Computed values

Task: estimate the MACE-MPA-0 (machine-learned potential) result for RuMnCoSi (F-43m).
Answer: volume 12.2 Å³/atom

Q: What does vdW-DF give for TiIr3O8 (C2/m) (at 5 GPa)?
A: The volume is 11.0 Å³/atom.

Q: What does r2SCAN meta-GGA give for B1 CrN (remark: not the ground state; doubtful)?
A: The volume is 9.2 Å³/atom.
When it is measured, the volume is 8.92 Å³/atom (diffraction).

Q: What does DFT (PBEsol) give for TiSiO₄ (P2) (-0.8% uniaxial strain parallel to [010])?
A: The volume is 15.8 Å³/atom.